LiO (P-6m2, hexagonal) (shear strain of +1.5% between the [0001] and [11-20] directions) was studied in HSE06, where its calculated direct gap Eg,dir equals 4.663 eV, its energy relative to the unstrained structure equals 0.075 meV per atom and its shear stress equals 0.149 GPa. Measurements on unstrained LiO (P63/mmc) find an optical gap of 3.0 eV (powder, 295 K, UV/Vis diffuse reflectance). Within PBEsol, BeZn4SSe4 (R3m, rhombohedral) is found to have a calculated direct gap Eg,dir of 1.591 eV. HfSSe (P2_1/m, monoclinic) was studied in DD-r2SCANH, where its calculated direct gap Eg,dir equals 1.822 eV. Sb4Te4I3Cl (Cm, monoclinic) was studied in GW (G₀W₀@r2SCAN), where its calculated direct gap Eg,dir equals 1.177 eV. Rb2BiIO6 (Fm-3m) (on the lattice of K2BiIO6) was studied in r2SCAN+D4, where its calculated direct gap Eg,dir equals 2.286 eV. Ga4PSb3 (R3m, rhombohedral) (same cell size and shape as Ga4PAs3) was studied in HSE06 (remark: doubtful), where its calculated direct gap Eg,dir equals 0.203 eV. Cd2SSe (P-4m2) (+1.5% biaxial strain in the (110) plane) was studied in HSE06, where its calculated direct gap Eg,dir equals 1.658 eV. Ba2SrAs2 (P-3m1, trigonal) (-1.5% (0001) biaxial strain) was studied in M06, where its calculated direct gap Eg,dir equals 1.974 eV.